First-principles data

Ti<sub>2</sub>FePdSb<sub>2</sub> (titanium iron palladium antimonide) (No. 122), at 5 gigapascals
functional: PET-OMAD-S (machine-learned potential)
volume: 17.3 Å^3/atom

Mn-Pb compound MnPb<sub>4</sub> (No. 69), under biaxial strain of -2% in the (001) plane
functional: DFT (PBEsol)
remark: not the ground state
volume: 27.1 Å^3/atom

Mo-Ir-Pt compound Mo<sub>2</sub>IrPt<sub>5</sub> (No. 38), under biaxial strain of +2% in the (001) plane
functional: PET-OMat-S (machine-learned potential)
volume: 15.7 Å^3/atom

RuSi (P4/nmm)
functional: PET-OMat-S (machine-learned potential)
volume: 13.4 Å^3/atom

HfZr<sub>4</sub>C<sub>4</sub>As (No. 139)
functional: r2SCAN meta-GGA
volume: 14.5 Å^3/atom

TaSn2Pt2Se10 (C2/m)
functional: r2SCAN+D3(BJ)
volume: 23.8 Å^3/atom

AlO3Ti (Pnma, No. 62), ε_[010] = -1.5%, uniaxial
functional: SevenNet-0 (machine-learned potential)
volume: 9.2 Å^3/atom

AlGaN<sub>2</sub> (aluminum gallium nitride) (No. 166)
functional: HSE06 hybrid DFT
volume: 8.8 Å^3/atom

SiGe4C3 (I-42m), +4.5% biaxial strain in the (100) plane
functional: PET-MAD-S 1.6 (machine-learned potential)
volume: 14.8 Å^3/atom

NaAlSiO4 (C2)
functional: HSE06 hybrid DFT
volume: 13.5 Å^3/atom
expt.: NaAlSiO4 (P32): volume 13.44 Å³/atom (300 K, diffraction)

hexagonal ZnTiO<sub>3</sub>, under biaxial strain of +2% in the (0001) plane
functional: r2SCAN meta-GGA
volume: 10.6 Å^3/atom

C<sub>13</sub>H<sub>12</sub>N<sub>2</sub>O<sub>2</sub> (No. 2)
functional: PET-OMat-S+D3(BJ) (machine-learned potential)
volume: 9.5 Å^3/atom
expt.: volume 10.06 Å³/atom (298 K, diffraction)

ZrTiN2 (C2), -4.5% biaxial strain in the (010) plane
functional: PET-MAD-S 1.6 (machine-learned potential)
volume: 10.3 Å^3/atom

Hf3Zr3Ta2N2 (Fmmm)
functional: HSE06 hybrid DFT
volume: 17.8 Å^3/atom

CdSnSTe (No. 8)
functional: PET-OMat-S (machine-learned potential)
volume: 27.9 Å^3/atom

K<sub>2</sub>ZnCl<sub>2</sub>Br<sub>2</sub> (No. 139)
functional: r2SCAN meta-GGA
volume: 28.3 Å^3/atom

Ag<sub>2</sub>HgGeTe<sub>2</sub>S<sub>2</sub> (No. 5)
functional: r2SCAN meta-GGA
volume: 27.5 Å^3/atom

Hf-Mn-Pd compound Hf<sub>3</sub>Mn<sub>2</sub>Pd (No. 123), under biaxial strain of -1% in the (110) plane
functional: r2SCAN meta-GGA
volume: 16.1 Å^3/atom

MgCd<sub>3</sub>Se<sub>2</sub>Te<sub>2</sub> (No. 35)
functional: r2SCAN meta-GGA
volume: 31.4 Å^3/atom

Ti<sub>2</sub>Te (titanium telluride) (No. 194)
functional: r2SCAN+SOC
volume: 20.2 Å^3/atom

Mo-Cr-Al-Ga compound MoCr<sub>5</sub>AlGa (No. 25), under biaxial strain of -2.4% in the (001) plane
functional: r2SCAN meta-GGA
volume: 12.0 Å^3/atom

AlBNAs (P3m1)
functional: rVV10
volume: 12.9 Å^3/atom

BaTeF<sub>6</sub> (No. 5)
functional: DFT (PBEsol)
volume: 16.8 Å^3/atom
expt.: BaTeF6 (Fdd2): volume 16.11 Å³/atom (diffraction)

In<sub>2</sub>Al<sub>4</sub>As<sub>5</sub>Sb (No. 156), under biaxial strain of +0.5% in the (0001) plane
functional: r2SCAN meta-GGA
volume: 25.9 Å^3/atom